Computed values

formula & space group & system & theory & remark & result & expt. \\
\hline
zinc-blende ZnTe & - & (110) slab, 6.6 Å thick film & PBEsol & - & ionization energy 5.29 eV & ionisation energy = 5.76 eV ((110) face) \\
ilmenite lithium metaniobate & - & (0001) slab, 18.9 Å thick film & PBE & - & electron affinity χ 2.71 eV & LiNbO3 (R3c): electron affinity = 1.5 eV \\
WZ aluminium arsenide & - & (10-10) slab, 10.3 Å thick film & LDA & - & surface energy 0.79 J/m² & - \\
TaNbW2Mo2 & Amm2 & (010) surface, 9.0 Å film & PBE & - & WF 4.60 eV & - \\
ZnMg2O3 & No. 164 & (10-10) slab, 5.1 Å thick film & WC & - & electron affinity χ 3.74 eV & - \\
Ta2F & Fmmm & Se substituting for F, 1 in 12 & r2SCAN+D3(BJ)-ATM & - & DOS within ~0.4 eV of E_F 0.631 states/eV per atom & - \\
strontium dibromide (SrBr2) & No. 62 & (100) slab, 5.8 Å thick film & PBE & - & electron affinity χ 2.35 eV & - \\
InScYN3 & No. 12 & (100) slab, 9.8 Å thick film & PBEsol & - & surface energy 2.32 J/m² & - \\
SrBaTe2O6 & No. 6 & - & r2SCAN & doubtful: it includes the strain energy of another functional's geometry & mixing energy relative to BaTeO3 and SrTeO3 in the P21/m structure 7.676 meV/atom & - \\
CuPt-ordered InGaSb2 & R3m & Pb substituting for In, 1 in 7 & PBEsol & doubtful & substitutional energy 0.70 eV & - \\
ZnMg3CdTe5 & No. 6 & - & HSE06 & doubtful: it includes the strain energy of another functional's geometry & mixing energy relative to CdZn4Te5 and CdMg4Te5 in the Cm structure 6.672 meV/atom & - \\
TaBiSe4 & No. 187 & biaxially strained by -1.5% in the (0001) plane & PBE+D3(BJ) & - & DOS within ~0.4 eV of E_F 0.665 states/eV per atom & - \\